DFT results

Measurements on TmPO4 (I41/amd) find a C44 of 67 GPa (zircon, earlier measurement) and a C66 of 16 GPa (zircon, earlier measurement). When xenotime TmPO₄ is calculated with LDA, the elastic constant C33 is 416 GPa, the elastic constant C44 is 87.8 GPa and the elastic constant C66 is 23.1 GPa.
When Y (P63/mmc) is measured, the C33 is 76.9 GPa (hexagonal, single crystal, 298 K, adiabatic), the C44 is 24.31 GPa (hcp, single crystal, 300 K) and the C66 is 24.7 GPa. We ran HSE06 on hcp Y (space group #194) and found that its elastic constant C33 is 91.0 GPa, its elastic constant C44 is 30.3 GPa and its elastic constant C66 is 28.2 GPa.
We ran B3LYP on MnBaF₄ (space group #36) and found that its elastic constant C33 is 74.6 GPa, its elastic constant C44 is 18.7 GPa and its elastic constant C66 is 20.7 GPa.
In experiments on Pd (Fm-3m), the C44 is 71.7 GPa (single crystal). When Pd is calculated with optB88-vdW, the elastic constant C33 is 199 GPa, the elastic constant C44 is 65.5 GPa and the elastic constant C66 is 65.5 GPa.
When γ-AlTi (space group #123) is calculated with optB88-vdW, the elastic constant C33 is 170 GPa, the elastic constant C44 is 108 GPa and the elastic constant C66 is 40.9 GPa.
We ran rev-vdW-DF2 on euclase (BeAlSiO₅H) and found that its elastic constant C33 is 304 GPa, its elastic constant C44 is 102 GPa and its elastic constant C66 is 76.5 GPa.
When sylvanite AuAgTe₄ is calculated with BLYP, the elastic constant C33 is 47.9 GPa, the elastic constant C44 is 9.8 GPa and the elastic constant C66 is 10.3 GPa.
When orthorhombic ZnSb is calculated with OFR2, the elastic constant C33 is 100 GPa, the elastic constant C44 is 22.5 GPa and the elastic constant C66 is 37.1 GPa.
Experiment gives Al (Fm-3m) a C44 of 29 GPa (fcc, single crystal). We ran vdW-DF2 on Al and found that its elastic constant C33 is 84.2 GPa, its elastic constant C44 is 20.0 GPa and its elastic constant C66 is 20.0 GPa.
Measurements on AlAs (F-43m) find a C44 of 59.4 GPa (cubic, 298 K). When AlAs is calculated with BLYP, the elastic constant C33 is 98.9 GPa, the elastic constant C44 is 52.1 GPa and the elastic constant C66 is 52.1 GPa.
Experiment gives AgI (P63mc) a C33 of 35.4 GPa (wurtzite, 298 K), a C44 of 3.73 GPa (β, single crystal, 298 K, constant electric field) and a C66 of 3.99 GPa (wurtzite, 298 K). When iodargyrite (AgI) is calculated with LAK, the elastic constant C33 is 38.7 GPa, the elastic constant C44 is 4.7 GPa and the elastic constant C66 is 4.8 GPa.
In experiments on Na2S (Fm-3m), the C44 is 21.3 GPa (antifluorite). We ran vdW-DF-cx on antifluorite Na₂S and found that its elastic constant C33 is 52.8 GPa, its elastic constant C44 is 17.0 GPa and its elastic constant C66 is 17.0 GPa.
When AlTa₄C₃ (space group #194) is calculated with PBE0, the elastic constant C33 is 476 GPa, the elastic constant C44 is 147 GPa and the elastic constant C66 is 178 GPa.
When Rb2CuCl4 (space group Cmce) is calculated with r²SCAN+D4, the elastic constant C33 is 31.6 GPa, the elastic constant C44 is 14.5 GPa and the elastic constant C66 is 5.0 GPa.
Experiment gives CdTe (F-43m) a C44 of 19.5 GPa. We ran SCAN on CdTe and found that its elastic constant C33 is 52.2 GPa, its elastic constant C44 is 20.4 GPa and its elastic constant C66 is 20.4 GPa.
We ran BLYP on spinel V₂MnO₄ and found that its elastic constant C33 is 192 GPa, its elastic constant C44 is 46.7 GPa and its elastic constant C66 is 46.7 GPa.
When cubic SrGeO₃ is calculated with HSE06, the elastic constant C33 is 333 GPa, the elastic constant C44 is 162 GPa and the elastic constant C66 is 162 GPa.
We ran optB88-vdW on α-NiS and found that its elastic constant C33 is 206 GPa, its elastic constant C44 is 6.3 GPa and its elastic constant C66 is 16.5 GPa.
We ran revPBE on forsterite (Mg₂SiO₄) (space group #62) and found that its elastic constant C33 is 283 GPa, its elastic constant C44 is 69.4 GPa and its elastic constant C66 is 54.7 GPa.
When Nb₂CAs MAX phase is calculated with HSE06, the elastic constant C33 is 402 GPa, the elastic constant C44 is 188 GPa and the elastic constant C66 is 130 GPa.
We ran PBE+D3 on half-Heusler CoZrSb (space group #216) and found that its elastic constant C33 is 292 GPa, its elastic constant C44 is 73.5 GPa and its elastic constant C66 is 73.5 GPa.
When MnKF3 (Pm-3m) is measured, the C44 is 25.6 GPa (cubic, single crystal, Brillouin scattering). When cubic perovskite MnKF₃ (space group #221) is calculated with r²SCAN+D3, the elastic constant C33 is 130 GPa, the elastic constant C44 is 25.2 GPa and the elastic constant C66 is 25.2 GPa.
We ran PBEsol on γ'-MoC (space group P63/mmc) and found that its elastic constant C33 is 500 GPa, its elastic constant C44 is 192 GPa and its elastic constant C66 is 180 GPa.
When stibnite Sb2S3 (space group Pnma) is calculated with vdW-DF3-opt2, the elastic constant C33 is 56.0 GPa, the elastic constant C44 is 31.6 GPa and the elastic constant C66 is 8.5 GPa.
When Ca₄GdO₁₀B₃ (space group #8) is calculated with HSEsol, the elastic constant C33 is 174 GPa, the elastic constant C44 is 30.2 GPa and the elastic constant C66 is 54.1 GPa.
When C15 Al₂La is calculated with PBE, the elastic constant C33 is 138 GPa, the elastic constant C44 is 41.3 GPa and the elastic constant C66 is 41.3 GPa.
In experiments on HgTe (F-43m), the C44 is 22.2 GPa. We ran LAK on cubic HgTe (space group #216) and found that its elastic constant C33 is 43.7 GPa, its elastic constant C44 is 19.4 GPa and its elastic constant C66 is 19.4 GPa.
Measurements on YS (Fm-3m) find a C44 of 30 GPa. We ran HSE06 on rocksalt YS and found that its elastic constant C33 is 244 GPa, its elastic constant C44 is 25.6 GPa and its elastic constant C66 is 25.6 GPa.
Experiment gives InN (P63mc) a C33 of 265 GPa (film, grazing-incidence inelastic x-ray scattering), a C44 of 55 GPa (film, grazing-incidence inelastic x-ray scattering) and a C66 of 58 GPa (film, grazing-incidence inelastic x-ray scattering). When wurtzite InN (space group P63mc) is calculated with PBE0, the elastic constant C33 is 239 GPa, the elastic constant C44 is 55.7 GPa and the elastic constant C66 is 62.2 GPa.
In experiments on CuCrO2 (R-3m), the C33 is 470 GPa (experimental value quoted from Aktas et al.). When CuCrO2 (space group R-3m) is calculated with AM05, the elastic constant C33 is 498 GPa, the elastic constant C44 is 33.6 GPa and the elastic constant C66 is 52.1 GPa.
As measured, MnCsBr3 (P63/mmc) has a C33 of 39.3 GPa (single crystal, 298 K, ultrasonic phase comparison) and a C44 of 2.9 GPa (single crystal, 298 K, ultrasonic phase comparison). When MnCsBr₃ (space group #194) is calculated with PBEsol, the elastic constant C33 is 39.6 GPa, the elastic constant C44 is 3.9 GPa and the elastic constant C66 is 8.9 GPa.
When perovskite YTiO3 (space group Pnma) is calculated with HSE06+D3, the elastic constant C33 is 300 GPa, the elastic constant C44 is 77.8 GPa and the elastic constant C66 is 100 GPa.